Simulation summary

At the LDA level, 4H-SiC [#186] shows a conduction-band effective mass of 0.36 mₑ. As measured, SiC (P63mc) has an electron mass of 0.36 m_e (4H, 300 K). According to optB88-vdW, ZrPtS2Se2 [C2/m] (remark: doubtful: it includes the strain energy of another functional's geometry) has a heat of formation of -0.9 eV/atom. At the SevenNet-l3i5 (machine-learned potential) level, Pb₈S₂Se₃Te₃ [#25] (under uniaxial strain of -1% in the [001] direction) shows a V/N of 32 Å^3/atom. According to LDA, TaHfO₄ [#65] has an average DOS within approximately ±0.2 eV of the Fermi level of 0.447 states/eV per atom. At the PBE0 level, ZnHgSe₂ [#156] shows a calculated bandgap energy of 1.5 eV. According to GLLB-SC, AlGaN₂ [#160] (shear strain of +6.75% between the [112̄0] and [11̄00] directions) has a calculated bandgap energy of 4.0 eV. According to PBE, Sc2SnHfO6 [R-3] (at 3 GPa) has a V/N of 14 Å^3/atom. At the HSE06@PBE level, AsB₃O₆ [#5] (under uniaxial strain of +1% in the [001] direction) shows a calculated bandgap energy of 6.1 eV. At the PBEsol level, NbTa₄TiC₆ [#156] (under uniaxial strain of +0.8% in the [0001] direction) shows a V/N of 11 Å^3/atom. According to PET-MAD-S 1.6 (machine-learned potential), Zr₃Hf₂CN₄ [#166] has a V/N of 12 Å^3/atom. At the PET-OMat-S (machine-learned potential) level, NiPd₂CoFe₂ [#38] shows a wavenumber of the lowest-lying optical phonon at the Brillouin zone centre (negative if imaginary) of 116.9 cm^-1. According to PET-MAD-S 1.6+D3(BJ) (machine-learned potential), Ga₃InS₄ [#156] has a compression modulus of 38 GPa. According to SCAN, TiFe₂BaO₆ [#146] (uniaxial [0001] strain of +2%, laterally clamped) has a magnetic moment of 0.0 μB/atom. According to PBE, Dy9Cr4B [P63/mmc] has a heat of formation of 0.2 eV/atom. According to HSEsol, β-Ga₂O₃ [#12] has a calculated smallest direct gap of 3.697 eV. When it is measured, the smallest direct gap is 4.76 eV (β, monoclinic). According to optB86b-vdW, SeS [#1] (P1-type order, 33% pairs of dissimilar atoms) (remark: doubtful: it includes the strain energy of another functional's geometry) has an energy relative to the C2 ordering with 100% unlike pairs of -14.73 meV per atom. At the LDA level, SnTiS₄ [#82] (under uniaxial strain of +3% in the [001] direction) shows a V/N of 24 Å^3/atom. According to PBE, YTe [#187] has a V/N of 30 Å^3/atom. In the lab, YTe (Fm-3m) shows a volume of 28.30 Å³/atom (diffraction). At the LDA level, SnNi₂Sc₂ [#127] (under uniaxial strain of -1.5% in the [001] direction) shows a calculated bandgap energy of 0.0 eV. At the r2SCAN level, MoCrO₆ [#6] (remark: doubtful) shows a harmonic mean of the directional hole effective masses of 1.734 mₑ. According to PBE, pyrochlore Y2Hf2O7 [Fd-3m] (+1% uniaxial strain along [110], other dimensions held) (remark: doubtful: the differences between the cells may be largely numerical noise or rounding) has a harmonic mean of the directional hole effective masses of 0.774 mₑ. According to PBEsol, NiPdGeSi [#31] ((001)-plane biaxial strain: -1%) has an average DOS within approximately ±0.2 eV of the Fermi level of 0.269 states/eV per atom, an E_strain of 2.141 meV per atom and a mean in-plane stress σ_∥ (positive = tensile) of -2.444 GPa. According to PBE+D3(BJ), BiSr₄Sb [#65] has a V/N of 37 Å^3/atom. At the TPSS level, TiZrSi₂ [#26] shows an average DOS within approximately ±0.4 eV of the Fermi level of 0.380 states/eV per atom. At the SevenNet-0 (machine-learned potential) level, Hf₂LaKO₆ [#38] shows a heat of formation of -3.3 eV/atom. At the PET-OMat-S (machine-learned potential) level, NbZr₂Hf₂N₅ [#8] shows a V/N of 12 Å^3/atom. According to revPBE, TaZrC₂ [#166] has an average DOS within approximately ±0.2 eV of the Fermi level of 0.289 states/eV per atom and a Fermi-surface average of v_F of 7.183 10⁵ m/s. At the HSE06 level, FeTiBa₂O₆ [#123] (at the lattice parameters of Sr₂TiFeO₆) shows a magnetic moment of 0.4 μB/atom. According to HSE06@PBE, BiSbO₄ [#65] ((001)-plane biaxial strain: -1.6%) has a calculated smallest direct gap of 2.825 eV. At the EAM (force field) level, NiPtCoFe₃ [#99] (remark: doubtful: it relaxed to a cell whose proportions differ from the given one's by over 8%; without LO-TO splitting) shows a maximum zone-center phonon frequency (no LO-TO splitting) of 284 cm^-1. According to PBE, Nb₄TaP₅ [#166] (at p = 12 GPa) has a unit-cell edge length a of 3.500 Å, a lattice parameter c of 43.30 Å, a density ρ of 7.670 g/cc, a ⟨d_NN⟩ of 2.479 Å and an avg. NN distance at the P site (6 neighbors) of 2.483 Å. According to LDA, Sn₂Si₂CGe₃ [#35] has an average DOS within approximately ±0.4 eV of the Fermi level of 0.058 states/eV per atom.